First-principles data

1. calcium hexafluoroplatinate (CaPtF6) (space group R-3m): HSE V/N 13 Å³/atom [experiment: CaPtF6 (R-3): volume = 14.64 Å³/atom (diffraction)]
2. CuFeCl4 (space group P-42c): r²SCAN+U+rVV10 V/N 23 Å³/atom
3. Sc8Ru3Rh3Si2 (space group Pm-3m): r²SCAN V/N 17 Å³/atom
4. PTe3 (space group P321), no spin: r²SCAN+rVV10 V/N 41 Å³/atom
5. Na6Ru3O10 (space group P1): r²SCAN V/N 12 Å³/atom
6. PbFCl-type CaHCl (space group P4/nmm): HSE V/N 17 Å³/atom [experiment: volume = 16.96 Å³/atom (diffraction)]
7. Fe3Pt (space group P4/mmm): r²SCAN V/N 13 Å³/atom [experiment: Fe3Pt (Pm-3m): volume = 12.97 Å³/atom (diffraction)]
8. ZrNi2Cu (space group Cmcm): r²SCAN V/N 13 Å³/atom
9. RbGaF3 (space group Fm-3m): r²SCAN V/N 17 Å³/atom
10. MnNiAs (space group F-43m): GGA-PBE V/N 15 Å³/atom
11. La2SnTe3 (space group P2_1/m): r²SCAN+rVV10 V/N 32 Å³/atom
12. RbLi2F3 (space group I4/mmm): r²SCAN0 V/N 12 Å³/atom
13. Sc2Ni2In (space group Cmmm): r²SCAN V/N 17 Å³/atom
14. Ca2MnGe2 (space group P4/mbm): GGA-PBE V/N 22 Å³/atom
15. Tl2BeF4 (space group P-3m1): r²SCAN V/N 17 Å³/atom [experiment: Tl2BeF4 (Pnma): volume = 16.56 Å³/atom (100 K, diffraction)]
16. MnFeO2 (space group R-3m): r²SCAN V/N 10 Å³/atom